CoGa2Se4 in I-42m (on the lattice of MnGa2Se4) was studied in PBEsol+DMFT, where its maximum long-time d-shell magnetic moment in the paramagnetic phase equals 2.772 μB and its largest instantaneous d-shell moment m_inst equals 2.827 μB. Within r²SCAN+rVV10, trigonal PtSn2S6 in #162 is found to have a calculated bandgap energy of 1.73 eV. monoclinic Pd2RbCs3Te4 in #5 was studied in DFT (r2SCAN), where its mean nearest-neighbour (NN) distance of tellurium for a coordination number of 2 equals 2.676 Å. monoclinic HgMgTeSe in #8 was studied in optB86b-vdW (remark: doubtful: it includes the strain energy of another functional's geometry), where its mixing enthalpy with respect to Cm MgHgSe2 and Cm MgHgTe2 equals -10.89 meV atom⁻¹. cubic RuMnHf2 in #225 (same cell size and shape as Ta2MnRu) was studied in WC, where its density of states N(E) averaged over approximately E_F ± 0.2 eV equals 0.847 states/eV per atom, its average Fermi velocity equals 3.881 10⁵ m/s and its largest atomic spin magnetic moment equals 0.000 μB. rhombohedral Zn2Cd2SeTe3 in #160 was studied in DFT (PBEsol), where its hole effective mass (harmonic mean over directions) equals 0.179 m0, its modulus of rigidity (Hill average) equals 18.59 GPa, its VRH Young's modulus equals 49.37 GPa, its second-order elastic constant C11 equals 76.29 GPa and its second-order elastic constant C12 equals 34.23 GPa. Within DFT (r2SCAN), trigonal Hf2N2Se in #164 is found to have a calculated smallest direct gap of 2.197 eV. Within DFT (PBEsol), InHBr in Immm is found to have an atomic volume of 26.1 Å³ per atom. Within hybrid DFT (HSE06), tetragonal Ni2TiP2 in #139 (same cell size and shape as ScNi2P2) is found to have a density of states N(E) averaged over approximately E_F ± 0.2 eV of 0.255 states/eV per atom. hexagonal gallium(III) nitride (under uniaxial strain of -1.2% in the [11-20] direction) was studied in Tersoff (force field), where its atomic volume equals 11.3 Å³ per atom. When unstrained GaN (P63mc) is measured, the volume is 11.52 Å³/atom (diffraction). orthorhombic MgHg4Se4Te in #44 was studied in DFT (PBEsol), where its B_0 equals 48 GPa. Within PET-MAD-S 1.6 (machine-learned potential), hexagonal calcium monophosphide in #187 is found to have an atomic volume of 24.2 Å³ per atom. orthorhombic Ba4SeTe3 in #47 was studied in PET-MAD-S 1.6 (machine-learned potential), where its modulus of rigidity (Hill average) equals 19.83 GPa, its VRH Young's modulus equals 49.32 GPa, its VRH Poisson's ratio equals 0.244, its v_L (polycrystal) equals 3.414 km/s, its polycrystalline transverse sound velocity equals 1.987 km/s and its Debye temperature from elastic constants equals 189.1 K. L12 AgPt3 (under uniaxial strain of +2% in the [110] direction) was studied in DFT (r2SCAN), where its atomic volume equals 15.7 Å³ per atom. Measurements on unstrained AgPt3 (Pm-3m) find a volume of 14.83 Å³/atom (diffraction). tetragonal VGeSb in #107 was studied in PET-OMAD-S (machine-learned potential), where its second-order elastic constant C44 equals 78.51 GPa, its VRH Poisson's ratio equals 0.227, its v_L (polycrystal) equals 5.166 km/s, its polycrystalline transverse sound velocity equals 3.069 km/s and its Debye temperature from elastic constants equals 394.9 K. Within DFT-LDA, B1 hafnium mononitride (under uniaxial strain of -0.8% in the [111] direction) is found to have a calculated bandgap energy of 0.00 eV. Measurements on unstrained HfN (Fm-3m) find a band gap of 0 eV (a metal, no gap). Within HISS, tetragonal Ga2GeSe in #122 is found to have a second-order elastic constant C33 of 105.0 GPa, a second-order elastic constant C44 of 49.65 GPa, a maximum phonon frequency at Γ (simulation cell) of 309.1 1/cm, a VRH Poisson's ratio of 0.244, a v_L (polycrystal) of 4.784 km/s and a polycrystalline transverse sound velocity of 2.785 km/s. Within PET-OMat-S (machine-learned potential), tetragonal Ni4FeGe3 in #123 is found to have a second-order elastic constant C11 of 136.8 GPa, a second-order elastic constant C12 of 144.3 GPa, a second-order elastic constant C13 of 120.2 GPa, a second-order elastic constant C33 of 173.6 GPa and a second-order elastic constant C44 of 11.99 GPa. Within HSE06+D3(BJ), HfSnPtS6 in P3m1 is found to have a calculated bandgap energy of 1.23 eV. Within DFT (PBEsol), Ti3Cu2Al3 in P3m1 is found to have a density of states N(E) averaged over approximately E_F ± 0.2 eV of 0.711 states/eV per atom, a spin polarization near E_F of -13.07 %, a modulus of rigidity (Hill average) of 51.43 GPa, a VRH Young's modulus of 133.5 GPa, a second-order elastic constant C11 of 180.3 GPa and a second-order elastic constant C12 of 89.99 GPa. Within PET-OMat-S+D3(BJ) (machine-learned potential), orthorhombic Zn2BeSSe2 in #44 is found to have a lowest Γ-point phonon frequency excluding acoustic modes (imaginary reported as negative) of 64.57 1/cm, a Tr(κ_L)/3 at 300 K of 14.49 W/(m K) and a κ_l,avg (300 K, no isotope scattering) of 15.19 W/(m K). trigonal CuW2CS2 in #156 (same cell size and shape as Nb2CuCS2) was studied in DFT-LDA, where its calculated bandgap energy equals 0.00 eV. NbVW2 in Fm-3m was studied in DFT-LDA, where its calculated bandgap energy equals 0.00 eV. Within hybrid DFT (HSE06), trigonal Nb2BaF6 in #162 is found to have a maximum phonon frequency at Γ (simulation cell) of 514.4 1/cm. Within PET-MAD-S 1.6 (machine-learned potential), cubic barium indium tantalate in #225 (remark: without LO-TO splitting) is found to have an ω_max(Γ) of 810 1/cm. MgCd2S3 in Immm was studied in PET-OMAD-S (machine-learned potential), where its atomic volume equals 19.0 Å³ per atom. Within evGW@r²SCAN, Sc3GaAl2N6 in P3m1 is found to have a calculated smallest direct gap of 4.952 eV. Within DD-r²SCANH, Ga2Al2AsSb3 in Cm is found to have a calculated smallest direct gap of 1.142 eV. monoclinic LaHS2 in #11 (under uniaxial strain of -3% in the [100] direction, other dimensions fixed) was studied in DFT (PBEsol), where its calculated bandgap energy equals 2.08 eV. Within rVV10, trigonal Hf2ZrSe4Te2 in #156 (same cell size and shape as ZrPt2Se4Te2) (remark: without LO-TO splitting) is found to have an ω_max(Γ) of 233 1/cm. Within r²SCANh, ScInS2 in P63/mmc (-1.5% biaxial strain in the (0001) plane) is found to have an atomic volume of 22.0 Å³ per atom. Hg2Be2SSe3 in P3m1 was studied in DFT (PBEsol), where its second-order elastic constant C44 equals 11.25 GPa, its VRH Poisson's ratio equals 0.361, its v_L (polycrystal) equals 3.626 km/s, its polycrystalline transverse sound velocity equals 1.690 km/s and its Debye temperature from elastic constants equals 203.4 K.